1. ordered K<sub>0.5</sub>Li<sub>0.5</sub>NbO<sub>3</sub> [R3]: GGA-PBEsol (remark: doubtful) hole mass (harmonic mean over directions) 2.425 m_e
2. ScTaAl<sub>2</sub> [Pmn2<sub>1</sub>], (001) in-plane biaxial strain of -1%: GGA-PBEsol density of states within about 0.2 eV of the Fermi level 0.644 states/eV per atom, energy relative to the unstrained cell 2.027 meV/atom, mean in-plane stress, positive in tension -1.677 GPa
3. Hf2TiVO8 [Cm]: SevenNet-0 (machine-learned potential) lowest optical phonon at the zone centre (negative if imaginary) -81.55 cm⁻¹
4. SrHfBi<sub>2</sub>Sb<sub>2</sub> [Aem2], (100) in-plane biaxial strain of +1.5%: GGA-PBEsol longest distance from Sr to its first shell of neighbours 3.575 Å, strain normal to the (100) plane -1.398 %
5. FeCoSi<sub>4</sub> [R-3m]: GGA-PBE energy of formation -0.36 eV/atom
6. LiHgC<sub>12</sub> [P6/mmm]: GGA-PBE (remark: doubtful: it relaxed to a cell whose proportions differ from the given one's by over 8%) density of states within about 0.4 eV of the Fermi level 0.135 states/eV per atom
7. Ti4Si3Ge [P2/m]: PET-OMat-S (machine-learned potential) volume 15.1 Å³/atom
8. Zn4S3Se [P3m1], -1% uniaxial strain along [11-20]: Stillinger-Weber (force field) volume 20.5 Å³/atom
9. akimotoite (MgSiO3) [R-3]: DFT-LDA calculated band gap 6.35 eV; vs experiment: MgSiO3 (enstatite, Pbca): band gap = 8.8 eV (300 K, normal-incidence specular reflectance)
10. ordered WNbSe<sub>3.5</sub>Te<sub>0.5</sub> [Pm]: PBE+D3(BJ) density of states within about 0.4 eV of the Fermi level 0.471 states/eV per atom
11. cubic TiS2 [Fd-3m]: GFN1-xTB (tight binding) calculated band gap 0.27 eV; vs experiment: TiS2 (P-3m1): band gap = 0.3 eV (give or take 0.1, an indirect gap, at an unstated temperature, by angle-resolved photoemission, on a nearly stoichiometric sample)
12. MnCd<sub>2</sub>S<sub>3</sub> [I-4m2]: optB86b-vdW (remark: doubtful: it includes the strain energy of another functional's geometry) energy of formation -0.67 eV/atom
13. HSnPO<sub>3</sub>, 2D slab: SCAN electron affinity 1.87 eV
14. Ga<sub>3</sub>PAs<sub>2</sub> [Cm]: GGA-PBE lattice constant a 14.87 Å, lattice constant b 3.994 Å, lattice constant c 9.545 Å, density 4.751 g/cm³, mean distance to the nearest neighbour 2.428 Å, β of the conventional cell 105.9 °
15. sulphur (S) [P3<sub>1</sub>21], (11-20) in-plane biaxial strain of +1.6%: DFT-LDA calculated smallest direct gap 1.791 eV
16. FeAlO<sub>3</sub> [R32], 4 GPa: GGA-PBEsol net moment 0.00 μB/atom; vs experiment: FeAlO3 (orthorhombic, Pna21) at ambient pressure: saturation moment per atom = 0.08 μB (powder, approximate, spontaneous magnetization per Fe)